low quartz (SiO2): calculated and measured properties

C33: measured: 107.1 GPa (α-quartz, single crystal, 298 K, constant electric field); 105.75 GPa (α-quartz, single crystal, constant electric field); 106.1 GPa (α (trigonal), single crystal, 298 K) | calculated: PBE+D3(BJ) 113.9 GPa; PET-OMAD-S (machine-learned potential) 90.84 GPa; DFT-r2SCAN 106.2 GPa; CHGNet 0.3.0 (machine-learned potential) 94.43 GPa; BKS (force field) 108.1 GPa; rigid-ion Morse (force field) 106.3 GPa; rev-vdW-DF2 120.2 GPa; DFT-PBE 89.29 GPa; DFT-PBEsol 88.57 GPa; non-SCC DFTB (tight binding) 68.17 GPa; PET-OMat-S (machine-learned potential) 95.92 GPa
C13: measured: 11.9 GPa (quartz, single crystal, 293 K); 12.009 GPa (α-quartz, single crystal, 298 K, constant electric field); 11.91 GPa (quartz, single crystal, constant electric field) | calculated: DFT-PBEsol 5.82 GPa; PET-OMat-S (machine-learned potential) 15.03 GPa; rigid-ion Morse (force field) 11.76 GPa; DFT-r2SCAN 11.89 GPa; PBE+D3(BJ) 19.4 GPa; rev-vdW-DF2 22.26 GPa; DFT-PBE 8.07 GPa; non-SCC DFTB (tight binding) 0.51 GPa; CHGNet 0.3.0 (machine-learned potential) 29.61 GPa; BKS (force field) 15.88 GPa; PET-OMAD-S (machine-learned potential) 10.1 GPa
Volume: measured: 12.55 Å³/atom (diffraction); 12.54 Å³/atom (diffraction); 12.62 Å³/atom (diffraction) | calculated: r2SCAN+D4 12.42 Å³/atom; CHGNet 0.3.0 (machine-learned potential) 13.82 Å³/atom; DFT-PBE 13.37 Å³/atom; rev-vdW-DF2 12.36 Å³/atom; DFT-PBEsol 12.9 Å³/atom; SevenNet-l3i5 (machine-learned potential) 13.42 Å³/atom; AM05 12.33 Å³/atom; DFT (LDA) 11.48 Å³/atom; AM05+U 13.32 Å³/atom; DFT-r2SCAN 12.63 Å³/atom; PBEsol+D3 11.64 Å³/atom; vdW-DF-cx 12.02 Å³/atom; SevenNet-l3i5+D3(BJ) (machine-learned potential) 12.62 Å³/atom; SevenNet-0 (machine-learned potential) 13.37 Å³/atom
Poisson's ratio: measured: 0.079 (295 K, Voigt-Reuss-Hill average of measured elastic constants) | calculated: SevenNet-0 (machine-learned potential) 0.058; PBE+D3(BJ) 0.135; non-SCC DFTB (tight binding) 0.016; PET-OMat-S (machine-learned potential) 0.095; Vashishta (force field) 0.212; MACE-MPA-0 (machine-learned potential) 0.067; CHGNet 0.3.0 (machine-learned potential) 0.172; DFT-r2SCAN 0.084; PET-OMAD-S (machine-learned potential) 0.072; rev-vdW-DF2 0.15; DFT-PBEsol 0.037; BKS (force field) 0.12; rigid-ion Morse (force field) 0.105
Lattice constant a: measured: 4.916 Å (quartz); 4.9 Å (α quartz, 298 K); 4.913 Å (low quartz (α-quartz)); 4.91 Å (α-quartz) | calculated: DFT-r2SCAN 4.923 Å; DFT-PBEsol 4.958 Å; DFT-PBE 5.023 Å